PET-OMAD-S (machine-learned potential) predicts that Ag2CuSn (space group P2_1/m, monoclinic) has a bulk modulus B0 of 100 GPa.
Stillinger-Weber (force field) gives 4H-ZnS (-0.75% equibiaxial strain in (0001)) a total energy per atom referenced to zero strain of 0.795 meV atom⁻¹ and an average in-plane stress (tensile positive) of -0.885 GPa.
r²SCAN predicts that L12 Ni3Ge (space group Pm-3m, cubic) (same cell size and shape as Ni3Si) has a net spin moment of 0.0 Bohr magnetons per atom.
PBE gives ordered YCo4Ga0.5Al0.5 (space group Cmmm, orthorhombic) (remark: doubtful: it includes the strain energy of another functional's geometry) a ΔHf of -0.2 eV atom⁻¹.
LDA gives Fe6CoNi (space group P4/mmm, tetragonal) (remark: doubtful: it includes the strain energy of another functional's geometry) a ΔHf of 0.0 eV atom⁻¹.
LDA gives cubic SrTiO3 (space group Pm-3m) (+0.5% uniaxial strain along [111]) (remark: doubtful) a lowest optical phonon frequency at Γ (imaginary shown as negative) of -57.65 cm⁻¹.
PBEsol gives MgLa6Ga (space group P4/mmm, tetragonal) a volume of 30 Å3/atom.
SevenNet-0 (machine-learned potential) gives Hf5Al2C3 (space group R-3m, rhombohedral) an elastic tensor component C44 of 60.30 GPa.
rev-vdW-DF2 predicts that hexagonal GeSb4Te7 (space group P-3m1) (+6.75% shear strain between [11-20] and [0001]) has a total energy per atom referenced to zero strain of 13.50 meV atom⁻¹ and a stress in shear of 1.766 GPa.
PBEsol predicts that ordered Ge0.5Si2.5N4 (space group Pm, monoclinic) (-3.6% equibiaxial strain in (100)) has a distance from germanium to the furthest atom in its first coordination sphere of 1.826 Å and a strain perpendicular to the (100) plane of 2.753 %.
PET-MAD-S 1.6 (machine-learned potential) predicts that Ru3Al (space group Immm) has a G_Hill of 124.7 GPa, an aggregate Young's modulus Y (VRH) of 319.7 GPa, a Poisson's ratio from the Hill-averaged bulk and shear moduli of 0.282, a longitudinal sound velocity vl (polycrystalline) of 6.359 km s⁻¹, an aggregate shear-wave velocity VS of 3.506 km s⁻¹ and an elastic Debye temperature θD of 488.4 K.
HSE06+D3(BJ) gives ordered ZnS0.5Se0.5 (space group P3m1, trigonal) a calculated band gap Eg of 2.7 eV.
HSE03 predicts that tetragonal BaTiO3 (space group P4mm, tetragonal) has a calculated Eg^dir of 3.416 eV. Measurements on it find a smallest direct gap of 3.05 eV (tetragonal, single crystal, 298 K, from k^2 extrapolation, optical absorption edge).
r²SCAN gives CsScHf2O6 (space group Amm2, orthorhombic) a calculated Eg^dir of 4.195 eV.
PBEsol predicts that In5GaN6 (space group P31m, trigonal) has a volume of 15 Å3/atom.
GW (G₀W₀@PBE) gives Na2LiAlH6 (space group Fm-3m) (+2% uniaxial strain along [110]) a calculated Eg^dir of 4.982 eV.
TPSS gives GaAs a calculated band gap Eg of 0.4 eV. Measurements on GaAs (F-43m) find a band gap of 1.42 eV (zincblende, 297 K, earlier measurement quoted from literature).
PET-OMat-S (machine-learned potential) gives ordered AlAs0.5Sb0.5 (space group P3m1, trigonal) (-2% equibiaxial strain in (0001)) a total energy per atom referenced to zero strain of 8.726 meV atom⁻¹ and an average in-plane stress (tensile positive) of -2.679 GPa.
EAM (force field) gives PtPdNi2 (space group C2/m, monoclinic) a volume of 13 Å3/atom.
PET-OMAD-S (machine-learned potential) predicts that AuHg3 (space group Pm-3m, cubic) (remark: doubtful: the cell is unstable against strain in DFT) has an elastic tensor component C11 of 84.56 GPa, an elastic tensor component C12 of 69.85 GPa and an elastic tensor component C44 of -15.58 GPa.
r²SCAN gives TaW2Mo (space group F-43m, cubic) a volume of 16 Å3/atom.
PBE+U predicts that CsCoZn3F9 (space group P-6c2, hexagonal) has a volume of 20 Å3/atom.
LDA predicts that ordered TlCl0.5I0.5 (space group R-3m, rhombohedral) (remark: without LO-TO splitting) has a highest optical phonon frequency at Γ of 120 cm⁻¹.
RPBE gives MnFe2CoNi8 (space group Pmm2) (remark: doubtful: it includes the strain energy of another functional's geometry) a ΔHf of -0.1 eV atom⁻¹.
rev-vdW-DF2 gives CrTaTe4 (space group P2/m, monoclinic) (+1% [010] uniaxial strain) a lattice parameter a of 6.423 Å, a b-axis length of 3.768 Å, a c-axis length of 6.602 Å, a ρ_calc of 7.725 g cm⁻³, a mean nearest-neighbour distance of 2.728 Å and a shortest bond length from Ta to its first coordination sphere of 2.770 Å.
PBE predicts that Si4GeC3 (space group Cm) (+1.5% uniaxial strain along [010]) has a volume of 13 Å3/atom.
r²SCAN+D3(BJ) predicts that beta-SiBr4 has a volume of 33 Å3/atom. When SiBr4 (P21/c) is measured, the volume is 33.91 Å³/atom (147 K, diffraction).
MACE-MPA-0 (machine-learned potential) gives NaAlGe (space group F-43m) a volume of 22 Å3/atom. In experiments on NaAlGe (P4/nmm), the volume is 21.46 Å³/atom (diffraction).
rigid-ion Morse (force field) predicts that Ba3ZrTi2O9 (space group Cmm2) (-0.8% biaxial strain in the (100) plane) (remark: doubtful) has a volume of 13 Å3/atom.
PBE gives TaSbS5 (space group Pm, monoclinic) (under 12 GPa) a density of states N(E) averaged over approximately EF ± 0.2 eV of 0.253 states/eV per atom.
PBE predicts that LuNiAu12 (space group Fm-3c, cubic) has a max. atomic spin moment ms of 0.000 μB.
r²SCAN predicts that Na6SbBi (space group P-6m2, hexagonal) (+1% strain along [1-100], no Poisson relaxation) has a total energy per atom referenced to zero strain of 0.393 meV atom⁻¹ and a uniaxial stress (tension positive) of 0.416 GPa.